PBE run on tetragonal LaNi2SnGe (No. 107) finished: calculated energy band gap = 0.00 eV
PBE+D3 run on cubic AlN (No. 225) (remark: without LO-TO splitting) finished: maximum zone-center phonon frequency (no LO-TO splitting) = 474 cm^-1 [measured: AlN (F-43m): highest zone-centre phonon = 646 cm⁻¹ (film, infrared spectroscopic ellipsometry)]
PET-OMat-S (machine-learned potential) run on trigonal TaTiCrC (No. 164) (remark: without LO-TO splitting) finished: maximum zone-center phonon frequency (no LO-TO splitting) = 651 cm^-1
r²SCAN run on monoclinic Zr3Ge3N8 (No. 5), -1% isotropic strain within the (100) plane finished: a-axis lattice constant = 9.672 angstrom, lattice parameter b = 7.481 angstrom, unit-cell parameter c = 6.724 angstrom, mass density = 5.636 g/cc, ⟨d_NN⟩ = 1.887 angstrom, distance from zirconium to the closest atom in its first coordination shell = 2.016 angstrom
PET-MAD-S 1.6 (machine-learned potential) run on rhombohedral Ga2Al5P2As5 (No. 160), [1-100] axis strained uniaxially by -3% finished: atomic volume = 21.8 Å³/atom
PBEsol run on westerveldite (FeAs) finished: atomic volume = 12.9 Å³/atom [measured: volume = 13.81 Å³/atom (diffraction)]
MACE-MPA-0 (machine-learned potential) run on trigonal Rh2Ni (No. 164) finished: elastic modulus C44 = 109.1 GPa, Poisson's ratio (Voigt–Reuss–Hill average) = 0.291, longitudinal wave speed c_L in a polycrystal = 6.097 km s⁻¹, S-wave velocity of the polycrystalline material = 3.308 km s⁻¹, Debye temperature Θ_D from the average sound velocity = 463.9 K
PET-OMat-S (machine-learned potential) run on tetragonal Mn2CuZn (No. 123) (remark: not the ground state; without LO-TO splitting) finished: maximum zone-center phonon frequency (no LO-TO splitting) = 219 cm^-1
GLLB-SC run on HfSnTe2Se2 (C2), +0.75% uniaxial strain along [100] finished: reciprocal of the direction-averaged inverse hole effective mass = 0.740 m_0
LDA run on L12 LiAl3, [111] axis strained uniaxially by +1.5% finished: atomic volume = 15.8 Å³/atom
revTPSS run on tetragonal WCrO6 (No. 99) finished: atomic volume = 13.5 Å³/atom
SCAN run on monoclinic CuIn4AuSn4 (No. 5), +1.5% isotropic strain within the (001) plane (remark: doubtful: the k-mesh, or the interpolation on it, may be too coarse) finished: electronic DOS in a window of about ±0.2 eV centered on the Fermi energy = 0.365 states/eV per atom
rVV10 run on trigonal Mn2AsBr (No. 156), under 4 GPa finished: density of states at the Fermi level = 0.656 states/eV per atom, ⟨v_F⟩ = 1.825 10⁵ m/s, max. atomic spin moment m_s = 3.062 μ_B
PBE run on cubic EuCaHfTiO6 (No. 216) finished: mass density = 6.619 g/cc, ⟨d_NN⟩ = 2.144 angstrom, a-axis lattice constant = 8.022 angstrom, average of the 12 shortest interatomic distances from the Ca site = 2.837 angstrom
PBE run on fcc Fe (Fm-3m) (remark: not the ground state; doubtful) finished: Poisson's ratio (Voigt–Reuss–Hill average) = 0.196, longitudinal wave speed c_L in a polycrystal = 6.510 km s⁻¹, S-wave velocity of the polycrystalline material = 4.004 km s⁻¹, Debye temperature Θ_D from the average sound velocity = 600.0 K [measured: Fe (Im-3m): Poisson's ratio = 0.29 (Armco iron), transverse speed of sound = 3.2 km/s (isotropic average), Debye temperature = 460 K (298 K, calorimetric, from heat capacity); Fe (phase not stated): longitudinal speed of sound = 5950 m/s, or 5.95 km/s (polycrystal, 293 K, isotropic, unbounded solid)]
PBEsol run on hexagonal Sc2BN3 (No. 186) finished: reciprocal of the direction-averaged inverse hole effective mass = 2.562 m_0
r²SCAN run on Mg2IrNiO6 (P21/c) finished: total magnetic moment per atom = 0.29 Bohr magnetons per atom
r²SCAN run on cubic ZrNF (No. 216) finished: atomic volume = 11.6 Å³/atom
LDA run on trigonal Mg2ZnO3 (No. 156), +1.6% isotropic strain within the (0001) plane finished: electron effective mass m* = 0.32 m_0
PBE run on TiTaS2Te2, two-dimensional structure finished: electronic DOS in a window of about ±0.2 eV centered on the Fermi energy = 0.607 states/eV per atom
SevenNet-l3i5 (machine-learned potential) run on monoclinic Sc2ZrSiO7 (No. 8) finished: formation energy = -3.23 eV per atom
PBE run on α-cristobalite GeO2 (No. 92), +1% isotropic strain within the (001) plane finished: strain-induced change in total energy = 0.232 meV per atom, average in-plane stress (tensile positive) = 0.422 GPa
r²SCAN run on tetragonal TiO2 (No. 137), with the lattice vectors of HfO2 (remark: without LO-TO splitting) finished: maximum zone-center phonon frequency (no LO-TO splitting) = 589 cm^-1 [measured: unstrained TiO2 (P42/mnm): highest zone-centre phonon = 828 cm⁻¹ (300 K, polarised Raman)]
PBE+D3 run on zinc-blende SnSi, -4.5% isotropic strain within the (111) plane finished: strain-induced change in total energy = 51.81 meV per atom, average in-plane stress (tensile positive) = -7.095 GPa